compound, space group, case, functional, remark, result, measured
GaGe, F-43m, on the lattice of SnGe, DFT (PBEsol), -, density of states within about 0.2 eV of the Fermi level 0.721 states/eV per atom; mean Fermi velocity 6.220 10⁵ m/s; shear modulus (Hill average) 7.55 GPa; Young's modulus (Hill average) 19.55 GPa; elastic constant C11 21.21 GPa; elastic constant C12 13.21 GPa, -
Hg4STe3, Pmm2, -, SevenNet-l3i5 (machine-learned potential), without LO-TO splitting, highest zone-center phonon frequency 199 cm-1, -
monoclinic PtNi3Si4, Pm, -, GFN1-xTB (tight binding), doubtful: it relaxed to a cell whose proportions differ from the given one's by over 8%, volume 14.5 Å³/atom, -
C16 Zr2Ni, -, -1.5% uniaxial strain along [100], DFT (PBE), -, lattice constant c 5.252 Å; density 7.250 g/cm³; mean distance to the nearest neighbour 2.704 Å; shortest distance from Zr to its first shell of neighbours 2.743 Å; longest distance from Zr to its first shell of neighbours 3.466 Å; mean transverse strain 0.656 %, "unstrained Zr2Ni (I4/mcm): density 7.234 g/cm³ (single crystal, 293 K); unstrained Zr2Ni (I4/mcm): a = 6.477, c = 5.241 Å (diffraction)"
triclinic SiO2, P1, -, HSE06@PBE, -, calculated smallest direct gap 7.488 eV, "SiO2 (P42/mnm): optical gap 8.75 eV (single crystal, 290 K, optical absorption threshold)"
orthorhombic Fe2CoNi5, Pmmm, -2.4% biaxial strain in the (100) plane, WC, -, density of states within about 0.2 eV of the Fermi level 0.651 states/eV per atom; spin polarisation near the Fermi level -55.98 %; largest spin moment on one atom 2.720 μB, -
hexagonal Zr6AlSiC4, P-6m2, -, MACE-MPA-0 (machine-learned potential), -, shear modulus (Hill average) 114.8 GPa; Young's modulus (Hill average) 282.5 GPa; elastic constant C11 324.5 GPa; elastic constant C12 101.3 GPa; elastic constant C13 100.6 GPa; elastic constant C33 315.5 GPa, -
monoclinic NaLaAl2As2, Pm, -, PET-OMAD-S (machine-learned potential), -, shear modulus (Hill average) 18.72 GPa; Young's modulus (Hill average) 49.20 GPa; Poisson's ratio (Hill average) 0.314; longitudinal speed of sound in a polycrystal 4.035 km/s; transverse speed of sound in a polycrystal 2.100 km/s; elastic Debye temperature 243.1 K, -
spinel Co2SiO4, -, -3% biaxial strain in the (001) plane, DFT (PBE), doubtful, "mean in-plane stress, positive in tension -11.41 GPa", -
trigonal GaBNP, P3m1, at 15 GPa, DFT (PBE), -, lattice constant a 3.118 Å; lattice constant c 5.265 Å; density 4.702 g/cm³; mean distance to the nearest neighbour 1.746 Å; shortest distance from B to its first shell of neighbours 1.558 Å; longest distance from B to its first shell of neighbours 1.558 Å, -
α-Sn, Fd-3m, at 3 GPa, GFN1-xTB (tight binding), -, longitudinal speed of sound in a polycrystal 3.881 km/s; transverse speed of sound in a polycrystal 1.557 km/s; elastic Debye temperature 163.9 K, "Sn (I41/amd) at ambient pressure: longitudinal speed of sound 3380 m/s (293 K), transverse speed of sound 1609 m/s; Sn (gray, Fd-3m) at ambient pressure: Debye temperature 210 K"
orthorhombic In2SeS, Pmn21, at 4 GPa, HSE06@PBE, -, calculated smallest direct gap 1.813 eV, -
B2 NiMn, Pm-3m, -, DFT (PBEsol), -, density of states within about 0.2 eV of the Fermi level 0.763 states/eV per atom; spin polarisation near the Fermi level -66.14 %; largest spin moment on one atom 3.340 μB, -
tetragonal K2TaNbO6, P4/mmm, -, r2SCAN meta-GGA, doubtful: it includes the strain energy of another functional's geometry, energy relative to the Pmm2 structure 2.57 meV/atom, -
Ba2HgZnO4, P4/mmm, -1% biaxial strain in the (001) plane, PBE+D3, -, "energy relative to the unstrained cell 1.782 meV/atom; mean in-plane stress, positive in tension -1.416 GPa", -
hexagonal WC, -, +2.4% shear strain between [1-100] and [11-20], SevenNet-0 (machine-learned potential), -, lowest optical phonon at the zone centre (negative if imaginary) 400.0 cm⁻¹, -
TaNbP2, Imm2, +4.5% uniaxial strain along [010], DFT (PBEsol), -, volume 15.8 Å³/atom, -
trigonal Sc2InN3, P-3m1, -, DFT (PBEsol), -, mean electron effective mass 0.51 m_e, -
trigonal Al3PAs2, P3m1, -, DFT (PBE), -, bulk modulus 72 GPa, -
SnSi2, Fm-3m, -, DFT (PBEsol), -, formation energy 0.69 eV/atom, -
PbSiGe2, R3m, -2% uniaxial strain along [1-100], PW91, -, volume 27.6 Å³/atom, -
TaSe2, P63/mmc, +1.5% biaxial strain in the (0001) plane, PBE+D3(BJ), -, lattice constant a 3.477 Å; lattice constant c 12.62 Å; density 8.522 g/cm³; mean distance to the nearest neighbour 2.607 Å; shortest distance from Se to its first shell of neighbours 2.607 Å; longest distance from Se to its first shell of neighbours 2.607 Å, "unstrained TaSe2 (2H, P63/mmc): density 8.66 g/cm³; unstrained TaSe2 (P63/mmc): a = 3.437, c = 12.8 Å (powder XRD)"
tetradymite-type Sb2SeTe2, -, +2% biaxial strain in the (0001) plane, SevenNet-l3i5+D3(BJ) (machine-learned potential), -, volume 29.9 Å³/atom, "unstrained Sb2SeTe2 (R-3m): volume 30.32 Å³/atom (302 K, diffraction)"
thortveitite (Sc2Si2O7), C2/m, -1% biaxial strain in the (001) plane, rigid-ion Morse (force field), -, volume 11.5 Å³/atom, unstrained Sc2Si2O7 (C2/m): volume 11.47 Å³/atom (diffraction)
tetragonal Fe4Co5Ni, P4/mmm, +3% uniaxial strain along [100], PET-OMat-S (machine-learned potential), -, volume 11.4 Å³/atom, -
orthorhombic NaVOSe, Pmm2, -, DFT (PBEsol), -, density 3.711 g/cm³; mean distance to the nearest neighbour 2.128 Å; lattice constant a 3.434 Å; lattice constant b 4.301 Å; lattice constant c 5.116 Å; mean distance from the Na site to its 4 nearest neighbours 2.617 Å, -
InGaAl2O6, Cm, +0.5% biaxial strain in the (001) plane, DFT (PBE), -, lattice constant a 12.56 Å; lattice constant b 3.099 Å; lattice constant c 5.945 Å; density 4.943 g/cm³; mean distance to the nearest neighbour 1.874 Å; shortest distance from Ga to its first shell of neighbours 1.936 Å, -
MgZn3S2Se2, P3m1, -, rSCAN, -, mean electron effective mass 0.18 m_e, -
epsilon-CoSi, -, -, DFT (PBE), without LO-TO splitting, highest zone-center phonon frequency 423 cm-1, "highest zone-centre phonon 423.4 cm⁻¹ (B20 cubic, single crystal, 40 K, inelastic neutron scattering)"
orthorhombic GaVS4, Cmmm, at 12 GPa, DFT (PBEsol), -, volume 16.4 Å³/atom, -
trigonal TiSiC2, P3m1, -0.8% uniaxial strain along [11-20], DFT (PBEsol), doubtful, hole mass (harmonic mean over directions) 1.669 m_e, -
trigonal Y2Ag3CrF12, P3, -, PBE+U, -, formation energy -2.96 eV/atom, -